First-principles data

Crystal	Symmetry	System	Theory	Remark	Result	observed
Pb$_{2}$TeS (110) surface	P4/mmm, #123	12.6 Å film	DFT (r2SCAN)	doubtful: it includes the strain energy of another functional's geometry	surface energy 0.09 J/m2	-
Cs$_{2}$GeF$_{6}$	Fm$\bar{3}$m, #225	-	DFT (PBEsol)	-	volume 19.6 Å³/atom	volume = 20.18 Å³/atom (diffraction)
W$_{3}$MoS$_{4}$Te$_{4}$	Pm, #6	-	DFT (LDA)	-	density of states within about 0.4 eV of the Fermi level 0.324 states/eV per atom	-
Mg$_{3}$ZnO$_{4}$ (11$\bar{2}$0) surface	R$\bar{3}$m, #166	7.5 Å film	DFT (PBEsol)	-	surface energy 2.15 J/m2	-